AlHg3AsTe3 in R3m by hybrid DFT (HSE06) → computed VBM–CBM gap 0.56 eV
antimony trifluoride (SbF3) in Pnma by hybrid DFT (HSE06) → computed VBM–CBM gap 5.81 eV [measured: SbF3 (Ama2): optical gap = 4.3 eV (UV-vis-NIR absorption edge)]